Calculated properties

Within DFT (PBEsol), hexagonal close-packed Zr is found to have a volume of 22.5 Å³/atom. Experimentally, it has a volume of 23.28 Å³/atom (diffraction). Within MACE-MPA-0 (machine-learned potential), a neutral O vacancy (site 2 of 4) in MgZn2O3 (space group Pmm2) (24-atom cell, from the pure elements) is found to have a formation energy of 4.75 eV. Within DFT (PBEsol), the (110) surface plane of InSn intermetallic (space group P4/mmm) (4.7 Å film) is found to have a calculated band gap of 0.00 eV. Experimentally, bulk InSn (phase not stated) has a band gap of 0 eV (a metal, no gap). AgTeSe<sub>2</sub> (space group I4/mmm) was studied in DFT (PBE) (remark: doubtful: it includes the strain energy of another functional's geometry), where its energy of mixing from AgTe3 and AgSe3 in the Im-3m structure equals -21.26 meV/atom. Within mBJ, BiTeI (space group P3m1) is found to have a calculated widest gap near the Fermi level of 1.605 eV and a calculated gap between filled and empty levels of 1.605 eV. Experiment gives BiTeI (P3m1) an optical gap of 0.45 eV (295 K, indirect edge, includes energy of participating phonon, absorption edge). Cobalt on the vanadium site (Co<sub>V</sub>) in VNbS<sub>4</sub> (vanadium niobium sulfide) (space group P-6m2) (1 in 4) was studied in vdW-DF-C09, where its density of states within about 0.4 eV of the Fermi level equals 0.575 states/eV per atom. Within DFT (PBEsol), a neutral gallium-on-nitrogen antisite (Ga<sub>N</sub>) (next to 1 Al and 3 Ga) in GaAl<sub>2</sub>N<sub>3</sub> (gallium aluminum nitride) (space group Cmc2<sub>1</sub>) (24-atom cell, from the pure elements) is found to have a formation energy of 8.30 eV. Within DFT (PBEsol), the (11-20) surface of HfNiSi4 (space group R-3m) (5.5 Å film) is found to have a density of states within about 0.2 eV of the Fermi level of 0.508 states/eV per atom. The (11-20) surface plane of CdZnTe<sub>2</sub> (cadmium zinc telluride) (space group P3m1) (6.8 Å film) was studied in HSEsol, where its ionization potential equals 6.05 eV. The (11-20) surface plane of AlInPAs (space group R3m) (10.1 Å film) was studied in hybrid DFT (HSE06), where its calculated band gap equals 1.45 eV. Within DFT-LDA, a sheet of InScTe3 (space group Cm) (1 layer) (remark: doubtful) is found to have an electron affinity of 4.99 eV. Within PBE+D3(BJ), MoReS<sub>4</sub> (molybdenum rhenium sulfide) (space group Pm) is found to have a mean spacing of the layers of 6.003 Å. Within DFT (PBE), VTi<sub>3</sub>CN (space group Imm2) is found to have a volume of 12.6 Å³/atom. The (10-10) surface plane of WZ InP (10.9 Å film) was studied in HSE06@PBE, where its ionization potential equals 5.55 eV. In the lab, InP (F-43m) shows an ionisation energy of 5.75 eV. TiPt<sub>3</sub> intermetallic (space group Cmmm) (under -0.5% of biaxial strain in the (110) plane) was studied in revPBE, where its density of states within about 0.4 eV of the Fermi level equals 0.538 states/eV per atom. Within DFT (r2SCAN), the (101) surface of rutile TiO2 (space group P42/mnm) (9.9 Å film) is found to have an ionization potential of 7.02 eV. When TiO2 (P42/mnm) is measured, the ionisation energy is 8.2 eV ((110) face). The (100) face of AgCuAs₂S₂ (space group Pmn2₁) (film thickness 3.9 Å) was studied in DFT (r2SCAN) (remark: doubtful: it includes the strain energy of another functional's geometry), where its surface energy equals 0.35 J/m2. Within mBJ, selenium on the chlorine site (Se<sub>Cl</sub>) in matlockite-type BaFCl (1 in 8) is found to have a net spin moment of the cell of 1 μB and a largest spin moment on one atom of 0.612 μB. The (110) surface plane of AgNiCuAl intermetallic (space group P4mm) (8.2 Å film) was studied in DFT (r2SCAN) (remark: doubtful: it includes the strain energy of another functional's geometry), where its surface energy equals 1.42 J/m2. Within PBE+D3(BJ), a sheet of B4N3P (space group R-3m) (3 layers) (remark: doubtful) is found to have an ionization potential of 5.76 eV. Y<sub>3</sub>InP<sub>4</sub> (yttrium indium phosphide) (space group Pm-3m) was studied in DFT (PBEsol), where its calculated band gap equals 0.00 eV. Bi3SbSeTe5 (space group Pm) was studied in PET-OMat-S+D3(BJ) (machine-learned potential), where its lowest optical phonon at the zone centre (negative if imaginary) equals 36.16 cm⁻¹. Within DFT (PBE), the (100) surface of GaAl2As3 (space group I-4m2) (10.0 Å film) is found to have a calculated smallest direct gap of 1.257 eV. Within DFT (PBE), aluminum on the silicon site (Al<sub>Si</sub>) (site 5 of 11) in PbSi<sub>11</sub> (lead silicide) (space group P3m1) (1 in 44) is found to have a density of states within about 0.4 eV of the Fermi level of 0.070 states/eV per atom.